Formula  Symmetry  Functional  Energy of formation [eV per atom]  experiment
K<sub>2</sub>TeO<sub>3</sub>  P6<sub>3</sub>, hexagonal  r2SCAN+rVV10  -1.7  -
sodium strontium lead telluride (Na<sub>2</sub>SrPb<sub>2</sub>Te<sub>4</sub>)  R-3m, rhombohedral  r²SCAN  -1.0  -
zirconium sulfide (ZrS<sub>3</sub>)  P2<sub>1</sub>/m, monoclinic  r²SCAN  -1.4  formation enthalpy = -619.8 kJ/mol (powder, assessed value from Chemical Thermodynamics of Zirconium)
lutetium platinum germanide (LuPtGe)  Pnma, orthorhombic  r²SCAN  -1.2  -